First-principles data

| formula | space group | system | functional | remark | result | observed |
|---|---|---|---|---|---|---|
| Bi$_2$O$_6$Sr(10$\bar{1}$1) surface | P6$_3$/mcm | thickness t = 8.8 Å | DFT (r2SCAN) | - | computed smallest direct gap 1.398 eV | - |
| lanthanum diarsenide (LaAs$_2$) | P2$_1$/c | (001) facet, thickness t = 10.2 Å | DFT (r2SCAN) | - | computed smallest direct gap 0.634 eV | - |
| PbFCl-type yttrium fluorosulfide(100) surface | - | thickness t = 20.5 Å | hybrid DFT (HSE06) | - | computed smallest direct gap 2.457 eV | - |
| GeN$_4$Si$_2$(010) surface | P2$_1$/m | thickness t = 4.4 Å | DFT (r2SCAN) | - | computed smallest direct gap 1.016 eV | - |
| BaCl$_6$InLi(11$\bar{2}$0) surface | P312 | thickness t = 6.6 Å | hybrid DFT (HSE06) | - | computed smallest direct gap 4.673 eV | - |
| Ca2PbBr6 | C2/m | - | HSE06+D3 | - | computed smallest direct gap 4.423 eV | - |
| mercury selenide (HgSe) | Pnma | sheet, 2-layer slab | HISS | - | computed smallest direct gap 1.584 eV; m$_h$* (harmonic average over directions) 0.239 m_0 | bulk HgSe (F-43m): band gap 0.0 eV (zero-gap material) |
| Cd$_2$Pb$_2$S$_3$Te(010) surface | Cm | thickness t = 4.1 Å | HSEsol+SOC | doubtful: the cells may differ in a second way, such as a distortion that only some of them made, so their differences needn't come from the stated change | computed smallest direct gap 2.714 eV | - |
| GeTe$_4$Ti | Cmc2$_1$ | - | HSE06+D3(BJ) | - | computed smallest direct gap 0.855 eV; m$_h$* (harmonic average over directions) 0.470 m_0 | - |
| AgHgRbTe$_2$(100) surface | C2/m | thickness t = 20.6 Å | DFT (r2SCAN) | - | computed smallest direct gap 0.654 eV | - |
| Sn2ZnO3 | Pmmn | - | HISS | - | computed smallest direct gap 2.394 eV; m$_h$* (harmonic average over directions) 0.593 m_0 | - |
| AsCaLaSe(11$\bar{2}$0) surface | R3m | thickness t = 12.8 Å | hybrid DFT (HSE06) | - | computed smallest direct gap 1.433 eV | - |
| ZnMoO4 | P2/c | (001) surface, 7.3 Å film | hybrid DFT (HSE06) | - | computed smallest direct gap 4.043 eV | bulk ZnMoO4 (wolframite, P2/c): band gap 3.22 eV |
| Sn2PtSe6 | C2/m | sheet, 1 layer | hybrid DFT (HSE06) | - | computed smallest direct gap 1.865 eV | - |
| ZrTi2SnSe8 | P2/m | sheet, 2 layers | HSE06+D3(BJ) | - | computed smallest direct gap 0.814 eV | - |
| RbLiSnF6 | P312 | - | HSE12 | - | computed smallest direct gap 8.704 eV | - |
| ordered Sc$_{0.75}$Ga$_{0.25}$N | C2/m | - | r2SCAN+rVV10+SOC | - | computed smallest direct gap 1.666 eV | - |
| PtTeCl2 | P-1 | sheet, 2 layers | TASK | - | computed smallest direct gap 1.828 eV | - |
| sodium antimony disulfide (NaSbS$_2$) | - | (001) film, t ≈ 11 Å, outermost Na atoms replaced with Ag | HSEsol | - | computed smallest direct gap 0.798 eV | - |
| CuCdAlS3 | Cm | - | vdW-DF2 | - | computed smallest direct gap 1.026 eV | - |
| double perovskite O$_6$SbSr$_2$Y | - | - | r2SCAN+SOC | - | computed smallest direct gap 4.910 eV | - |
| InKS(001) surface | Cmcm | thickness t = 15.0 Å | HISS | - | computed smallest direct gap 1.198 eV | - |
| Ag$_2$GeS$_3$(010) surface | Cc | thickness t = 18.1 Å | HSEsol | - | computed smallest direct gap 1.845 eV | bulk Ag2GeS3 (Cmc21): smallest direct gap 2.13 eV (powder, UV-vis diffuse reflectance) |
| Cs5HBr4 | I4/mmm | - | hybrid DFT (HSE06) | - | computed smallest direct gap 3.928 eV | - |
| Ca$_2$LaO$_6$Ta(010) surface | C2/m | thickness t = 5.9 Å | HISS | - | computed smallest direct gap 4.537 eV | - |
| RbGaF3 | P-1 | - | hybrid DFT (HSE06) | - | computed smallest direct gap 6.582 eV | - |
| ordered Cd$_{0.5}$Zn$_{0.5}$S(110) surface | Pmn2$_1$ | thickness t = 3.4 Å | rev-vdW-DF2 | - | computed smallest direct gap 2.348 eV | - |
| O$_6$SrW$_2$(010) surface | C2/m | thickness t = 13.2 Å | DFT (r2SCAN) | - | computed smallest direct gap 1.784 eV | - |
| molybdenum ditelluride (MoTe$_2$) | P6$_3$mc | sheet, 2-layer slab | hybrid DFT (HSE06) | - | computed smallest direct gap 1.493 eV | bulk MoTe2 (P63/mmc): smallest direct gap 1.06 eV (spectroscopic ellipsometry) |
| As$_2$SiSr | - | (110) film, slab thickness of about 10 Å, surface indexed in the ordered cell | hybrid DFT (HSE06) | - | computed smallest direct gap 1.903 eV | - |
| HfS$_2$Se$_2$Ti | Pm | sheet, 2-layer slab | r2SCAN+rVV10 | - | computed smallest direct gap 0.369 eV | - |
| AuClCsF$_2$(010) surface | C2/m | thickness t = 9.8 Å | HSEsol | - | computed smallest direct gap 2.430 eV | - |